MACE-MPA-0 (machine-learned potential) gives Ba₅In (space group P4/mmm) an average volume per atom of 55 Å³ per atom.
r2SCAN meta-GGA predicts that Pt₂CuAl₃ (space group P3̄m1) has an average volume per atom of 14 Å³ per atom.
When TaSi2 (P6422) is measured, the volume is 14.47 Å³/atom (diffraction). SCAN+rVV10 predicts that C40 tantalum disilicide has an average volume per atom of 14 Å³ per atom.
DFT-LDA gives SrPt₃Ga₄ (space group P4/mmm) an average volume per atom of 18 Å³ per atom.
r2SCAN meta-GGA gives Rb₂TlInTe₂ (space group Pm) an average volume per atom of 42 Å³ per atom.
optB86b-vdW predicts that Ni3Sn-type lanthanum trialuminide (space group P6₃/mmc) has an average volume per atom of 22 Å³ per atom.
r2SCAN+D3(BJ)-ATM predicts that K₂CaHfS₄ (space group P2/m) has an average volume per atom of 24 Å³ per atom.
r2SCAN meta-GGA gives ScBiO₄ (space group P2/c) an average volume per atom of 13 Å³ per atom.
HSE06 hybrid DFT predicts that Li2TlAsO4 (space group I-42m) has an average volume per atom of 14 Å³ per atom.
r2SCAN meta-GGA predicts that NbMoSi₄ (space group C2/m) (under an applied pressure of 3 GPa) has an average volume per atom of 14 Å³ per atom.
r2SCAN meta-GGA predicts that Ti₄Pt₃NiGe₄ (space group R3m) has an average volume per atom of 17 Å³ per atom.
MACE-MPA-0 (machine-learned potential) gives Mg3Hf2TiIr3Al3 (space group Imm2) an average volume per atom of 16 Å³ per atom.
Experimentally, TaB (Cmcm) has a volume of 11.21 Å³/atom (diffraction). HSE03 predicts that CrB-type tantalum monoboride has an average volume per atom of 11 Å³ per atom.
r2SCAN meta-GGA gives TiMo₇ (space group Im3̄m) an average volume per atom of 16 Å³ per atom.
r2SCAN+SOC gives MgHgTe2 (space group Pmn21) (at 4 GPa) an average volume per atom of 32 Å³ per atom.
MACE-MPA-0 (machine-learned potential) predicts that V2AlZn5 (space group C222) has an average volume per atom of 15 Å³ per atom.
DFT (PBEsol) gives SrTaIr₂Al (space group I4̄m2) an average volume per atom of 20 Å³ per atom.
optB88-vdW predicts that W₃Fe₅ (space group P4/mmm) has an average volume per atom of 13 Å³ per atom.
PET-OMat-S (machine-learned potential) gives Cd2MnS3 (space group P63mc) (+1% biaxial strain in the (11-20) plane) (remark: not the ground state) an average volume per atom of 25 Å³ per atom.
HSE06 hybrid DFT predicts that MoW2H3 (space group Cmcm) has an average volume per atom of 9 Å³ per atom.
BEEF-vdW gives Pb₄CdTe₃Se₂ (space group C2/m) an average volume per atom of 33 Å³ per atom.
Measurements on unstrained NbC (Fm-3m) find a volume of 11.16 Å³/atom (diffraction). HSE06 hybrid DFT predicts that rock-salt niobium monocarbide (space group Fm3̄m) (+2.25% strain applied along the [111] axis) has an average volume per atom of 11 Å³ per atom.
DFT (PBEsol) predicts that AgCu₅ (space group P4/mmm) (-0.75% strain applied along the [110] axis) has an average volume per atom of 12 Å³ per atom.
HISS+SOC gives Mg₄SSe₂Te (space group R3m) an average volume per atom of 27 Å³ per atom.